Simulation summary

[SevenNet-0 (machine-learned potential)] ordered Hf₀.₇₅Zr₀.₂₅Se₂ [P4̄2m] (remark: without LO-TO splitting): highest phonon wavenumber at q = 0 (without LO–TO splitting) = 198 cm⁻¹
[PBE+D3(BJ)] AlBNP [P-6m2] (remark: without LO-TO splitting): highest phonon wavenumber at q = 0 (without LO–TO splitting) = 1026 cm⁻¹
[SevenNet-0 (machine-learned potential)] CO₆Si₂ [C222] (remark: without LO-TO splitting): highest phonon wavenumber at q = 0 (without LO–TO splitting) = 1222 cm⁻¹
[PET-OMat-S (machine-learned potential)] KEuPd5Zn5 [Cmm2] (remark: without LO-TO splitting): highest phonon wavenumber at q = 0 (without LO–TO splitting) = 247 cm⁻¹
[PET-MAD-S 1.6+D3(BJ) (machine-learned potential)] GeSSe [C2/m] (remark: without LO-TO splitting): highest phonon wavenumber at q = 0 (without LO–TO splitting) = 358 cm⁻¹
[SevenNet-0 (machine-learned potential)] Mg3SeTe2 [Imm2] (remark: without LO-TO splitting): highest phonon wavenumber at q = 0 (without LO–TO splitting) = 255 cm⁻¹
[GGA-PBEsol] c-O₂Zr (remark: without LO-TO splitting): highest phonon wavenumber at q = 0 (without LO–TO splitting) = 564 cm⁻¹ [measured: O2Zr (monoclinic, P21/c): highest zone-centre phonon = 753 cm⁻¹ (powder, Raman spectroscopy)]
[optB86b-vdW] InGaAl2N4 [P-42m] (remark: without LO-TO splitting): highest phonon wavenumber at q = 0 (without LO–TO splitting) = 663 cm⁻¹
[PET-OMat-S (machine-learned potential)] Fe2PtCo [I4/mmm] (remark: without LO-TO splitting): highest phonon wavenumber at q = 0 (without LO–TO splitting) = 262 cm⁻¹
[MACE-MPA-0 (machine-learned potential)] Ir₂Mo₂NiSi₄ [P3m1] (remark: without LO-TO splitting): highest phonon wavenumber at q = 0 (without LO–TO splitting) = 331 cm⁻¹
[GGA-PBE] rock-salt TlBr [Fm-3m] (remark: without LO-TO splitting): highest phonon wavenumber at q = 0 (without LO–TO splitting) = 46 cm⁻¹ [measured: TlBr (Pm-3m): zone-centre TO phonon = 43 cm⁻¹ (infrared reflectivity oscillator fit)]
[SevenNet-0 (machine-learned potential)] Cs2BaV4O12 [P4/mmm] (remark: without LO-TO splitting): highest phonon wavenumber at q = 0 (without LO–TO splitting) = 956 cm⁻¹
[r²SCAN+D3(BJ)] Sr2ScTaO6 [C2/c] (remark: without LO-TO splitting): highest phonon wavenumber at q = 0 (without LO–TO splitting) = 848 cm⁻¹
[MACE-MPA-0 (machine-learned potential)] TiPtSi [F-43m] (remark: without LO-TO splitting): highest phonon wavenumber at q = 0 (without LO–TO splitting) = 280 cm⁻¹
[PET-OMat-S (machine-learned potential)] CuTa [R3̄m] (remark: without LO-TO splitting): highest phonon wavenumber at q = 0 (without LO–TO splitting) = 211 cm⁻¹
[GFN1-xTB (tight binding)] hcp Cu [P63/mmc], +2% uniaxial strain along [11-20] (remark: without LO-TO splitting): highest phonon wavenumber at q = 0 (without LO–TO splitting) = 149 cm⁻¹
[GGA-PBE] phenacite-type Ge₃N₄ (remark: without LO-TO splitting): highest phonon wavenumber at q = 0 (without LO–TO splitting) = 866 cm⁻¹ [measured: Ge3N4 (Fd-3m): highest zone-centre phonon = 854 cm⁻¹ (polycrystal, Raman)]
[GGA-PBE] Na2Se [P63/mmc], at 0.5 GPa (remark: without LO-TO splitting): highest phonon wavenumber at q = 0 (without LO–TO splitting) = 230 cm⁻¹
[AM05] wurtzite InSb [P63mc], +1% biaxial strain in the (0001) plane (remark: without LO-TO splitting): highest phonon wavenumber at q = 0 (without LO–TO splitting) = 174 cm⁻¹ [measured: unstrained InSb (zincblende, F-43m): highest zone-centre phonon = 179.6 cm⁻¹ (300 K, polarized micro-Raman)]
[GGA-PBEsol] InN (remark: without LO-TO splitting): highest phonon wavenumber at q = 0 (without LO–TO splitting) = 561 cm⁻¹ [measured: InN (F-43m): highest zone-centre phonon = 457 cm⁻¹ (film, Raman scattering)]
[PBE+D3(BJ)] NbF5 [I4/m], on the lattice of BiF5 (remark: without LO-TO splitting): highest phonon wavenumber at q = 0 (without LO–TO splitting) = 682 cm⁻¹
[PET-OMat-S (machine-learned potential)] FeZr₂ [I4/mcm] (remark: without LO-TO splitting): highest phonon wavenumber at q = 0 (without LO–TO splitting) = 217 cm⁻¹
[GGA-PBEsol] Pt₂Si [Fm3̄m] (remark: without LO-TO splitting): highest phonon wavenumber at q = 0 (without LO–TO splitting) = 337 cm⁻¹
[GGA-PBEsol] AlGa₂O₆Sc [R3] (remark: without LO-TO splitting): highest phonon wavenumber at q = 0 (without LO–TO splitting) = 676 cm⁻¹
[r²SCAN] B2 RhY (remark: without LO-TO splitting): highest phonon wavenumber at q = 0 (without LO–TO splitting) = 147 cm⁻¹
[SevenNet-0 (machine-learned potential)] Ag₂I₃K [Cmcm] (remark: without LO-TO splitting): highest phonon wavenumber at q = 0 (without LO–TO splitting) = 131 cm⁻¹
[PET-OMat-S (machine-learned potential)] ordered RuGe₀.₂₅Si₀.₇₅ [R3] (remark: without LO-TO splitting): highest phonon wavenumber at q = 0 (without LO–TO splitting) = 420 cm⁻¹
[CHGNet 0.3.0 (machine-learned potential)] rock-salt NdS, +2.4% uniaxial strain parallel to [001] (remark: without LO-TO splitting): highest phonon wavenumber at q = 0 (without LO–TO splitting) = 180 cm⁻¹
[EAM (force field)] W2PtAl5 [P4/mmm] (remark: without LO-TO splitting): highest phonon wavenumber at q = 0 (without LO–TO splitting) = 283 cm⁻¹
[GGA-PBEsol] GaInNSb [Pmm2] (remark: without LO-TO splitting): highest phonon wavenumber at q = 0 (without LO–TO splitting) = 539 cm⁻¹
[GGA-PBEsol] cuprite-type Ag₂O, -0.8% (001) biaxial strain (remark: without LO-TO splitting): highest phonon wavenumber at q = 0 (without LO–TO splitting) = 572 cm⁻¹ [measured: unstrained Ag2O (Pn-3m): highest zone-centre phonon = 540 cm⁻¹ (powder, 300 K, far-infrared absorption)]
[r²SCAN] NTi (remark: without LO-TO splitting): highest phonon wavenumber at q = 0 (without LO–TO splitting) = 523 cm⁻¹